Simulation summary

crystal, space group, system, experiment, method, remark, result
WReSe4, P-6m2, -, -, DFT (LDA), -, density of electronic states g(E) within roughly 0.2 eV on either side of the Fermi level 0.585 states/eV per atom; max. atomic spin moment m_s 0.000 μB
ordered W0.25Mo0.75S2, Imm2, +1.6% (010) biaxial strain, -, TPSS, -, calculated energy gap 0.7 eV
CrMoCN, Cm, -, -, MACE-MPA-0 (machine-learned potential), -, "arithmetic mean of the Voigt and Reuss shear moduli 90.23 GPa; Hill-averaged Young's modulus 239.7 GPa; maximum phonon frequency at Γ (simulation cell) 501.4 cm⁻¹; isotropic Poisson ratio (VRH) 0.328; longitudinal sound speed in the polycrystalline material 6.770 km s⁻¹; speed of sound (shear waves, polycrystal) 3.424 km s⁻¹"
InGa3Al2As6, P3m1, "+1% biaxial strain parallel to (11-20), zero out-of-plane strain", -, PET-OMAD-S (machine-learned potential), -, strain energy 2.175 meV/atom; mean in-plane stress (negative in compression) 1.443 GPa
RuH3, R-3c, -, -, DFT-PBE, -, atomic volume 6 Å³ per atom
YInGa2O6, R3, -, -, WC, -, calculated minimum direct band gap 2.343 eV
SnZnO2, P4mm, -, -, vdW-DF-C09, -, formation enthalpy -1.4 eV per atom
β-NiAl, -, -, bulk modulus = 158 GPa, rev-vdW-DF2, -, compression modulus 161 GPa
CdZnSe2, R3m, -, -, DFT-PBEsol, -, atomic volume 25 Å³ per atom
vacancy-ordered double perovskite Cs2SnCl6, -, "uniaxial ε_[001] = +2.4%, ε_⊥ = 0", unstrained Cs2SnCl6 (Fm-3m): refractive index = 1.647 (at 589 nm), DFT-PBEsol, -, "min. optical phonon freq. at Γ (imag. as negative) 41.78 cm⁻¹; relative permittivity ε_r (electronic contribution, averaged over directions) 2.915; isotropically averaged refractive index n(λ → ∞) 1.707"
t-HfO2, -, -3.6% (100) biaxial strain, -, PET-MAD-S 1.6 (machine-learned potential), -, strain energy 30.90 meV/atom; mean in-plane stress (negative in compression) -13.33 GPa
ordered NbSe1.5Te0.5, P3m1, -1% (0001) biaxial strain, -, PBE+D3(BJ), -, atomic volume 21 Å³ per atom
Ba2CuWO6, I4/mmm, -, -, DFT-PBEsol, doubtful, total magnetic moment per atom 0.1 μ_B/atom
ordered Zr0.25Hf0.5Ti0.25S2, C222, "uniaxial ε_[001] = +3%, ε_⊥ = 0", -, DFT-PBEsol, -, calculated minimum direct band gap 0.181 eV
ordered InTe0.5S0.5, Fmmm, -, -, DFT-r2SCAN, -, atomic volume 30 Å³ per atom
ZrSe2, P-3m1, -, -, PBE+D3(BJ), -, atomic volume 24 Å³ per atom